With AM05, we obtain for LaAlF6 (space group Fm-3m, #225) a volume of 18 Å³ per atom. Calculations on AgSbTe2 (space group Cmmm, #65) with AM05 yield a volume of 27 Å³ per atom. In the lab, AgSbTe2 (P4/mmm) shows a volume of 27.91 Å³/atom (293 K, diffraction). With PET-MAD-S 1.6 (machine-learned potential), we obtain for Nb3MoSi2 (space group Fmm2, #42) a volume of 16 Å³ per atom. Calculations on Ti4Mo (space group I4/m, #87) with EAM (force field) yield a volume of 17 Å³ per atom. With r²SCAN, we obtain for Nb5Se4 (space group I4/m) (+1% biaxial strain in the (110) plane) a volume of 19 Å³ per atom. With BEEF-vdW, we obtain for Ba2AgMg4Al3 (space group P-4m2, #115) a volume of 28 Å³ per atom. Calculations on WSn2S6 (space group C2/m, #12) (uniaxially strained by +2% along [010]) with rev-vdW-DF2 yield a volume of 23 Å³ per atom. With r2SCAN+rVV10, we obtain for SnNS3 (space group R-3, #148) (uniaxially strained by -2.4% along [11-20]) a volume of 20 Å³ per atom. Calculations on CoB (space group I41/amd, #141) with MACE-MPA-0 (machine-learned potential) yield a volume of 8 Å³ per atom. As measured, CoB (Pnma) has a volume of 7.86 Å³/atom (diffraction). With HSE, we obtain for PbCd4Se5 (space group Imm2, #44) (uniaxially strained by -3% along [001]) a volume of 31 Å³ per atom. With GGA-PBEsol, we obtain for NaBiS2 (space group R3m, #160) (R3m chemical order, 40% hetero-pairs) a volume of 24 Å³ per atom. Calculations on Zr8V (space group I4/mmm, #139) with MACE-MPA-0 (machine-learned potential) (remark: not the ground state) yield a volume of 22 Å³ per atom. Calculations on Y4P3Bi (space group Pm-3m) (at 2 GPa) with DFT-LDA yield a volume of 23 Å³ per atom. With DFT-LDA, we obtain for ordered Ta0.5Nb0.5As (space group Imm2, #44) a volume of 17 Å³ per atom. With CHGNet 0.3.0+D3(BJ) (machine-learned potential), we obtain for CS2 (space group Pbcn, #60) (external pressure of 2 GPa) (remark: doubtful: it relaxed to a cell whose proportions differ from the given one's by over 8%) a volume of 21 Å³ per atom. Calculations on Mg2B3 (space group C2/m, #12) with GGA-PBEsol (remark: doubtful: the cell's symmetry or starting geometry may have kept it from a lower structure) yield a volume of 13 Å³ per atom. Calculations on Cd7BeS6Se2 (space group P3m1, #156) with HSE yield a volume of 25 Å³ per atom. Calculations on Heusler GdAg2In with r²SCAN yield a volume of 21 Å³ per atom. As measured, it has a volume of 21.12 Å³/atom (diffraction). Calculations on ZnCuMo2O8 (space group P-1, #2) (external pressure of 8 GPa) with MACE-MPA-0 (machine-learned potential) yield a volume of 11 Å³ per atom. With PET-MAD-S 1.6 (machine-learned potential), we obtain for vacancy-ordered double perovskite Cs2PtI6 a volume of 42 Å³ per atom. As measured, it has a volume of 38.59 Å³/atom (diffraction). With PET-OMat-S (machine-learned potential), we obtain for famatinite-type In3GaAs4 (space group I-42m) (+1.5% uniaxial strain along [001]) a volume of 28 Å³ per atom. Calculations on SrPbMo2O8 (space group I-4) (+1.6% uniaxial strain along [001]) with HSE yield a volume of 15 Å³ per atom. Calculations on Ta2TiMoSi4 (space group Pmm2, #25) (uniaxially strained by +1% along [010]) with SevenNet-l3i5 (machine-learned potential) yield a volume of 16 Å³ per atom. Calculations on Lu2Ge2O7 (space group P43212, #96) with r²SCAN yield a volume of 13 Å³ per atom. Experiment gives it a volume of 12.43 Å³/atom (diffraction). With HSE, we obtain for Sr4Zn2N2AsP (space group Pm, #6) a volume of 22 Å³ per atom. With GGA-PBEsol, we obtain for In5Ga3As5Sb3 (space group R3m) (+2.4% biaxial strain in the (0001) plane) a volume of 29 Å³ per atom. With MACE-MPA-0+D3(BJ) (machine-learned potential), we obtain for Ag2BiSbO4 (space group C2, #5) (remark: doubtful: it relaxed to a cell whose proportions differ from the given one's by over 8%) a volume of 16 Å³ per atom. With PET-OMAD-S (machine-learned potential), we obtain for ScV2In4 (space group I4/mmm, #139) (external pressure of 8 GPa) a volume of 18 Å³ per atom. Calculations on Co2Cu (space group I4/mcm, #140) with MACE-MPA-0 (machine-learned potential) yield a volume of 12 Å³ per atom. With MACE-MPA-0 (machine-learned potential), we obtain for KAu2P (space group I-42d, #122) (+1.5% (001) biaxial strain) (remark: doubtful) a volume of 32 Å³ per atom. Calculations on K3Na2AuO2Te (space group P-4m2, #115) (+2% (001) biaxial strain) with MACE-MPA-0 (machine-learned potential) yield a volume of 28 Å³ per atom. With MACE-MPA-0 (machine-learned potential), we obtain for Mg2PbSnSe4 (space group Pmm2, #25) a volume of 25 Å³ per atom.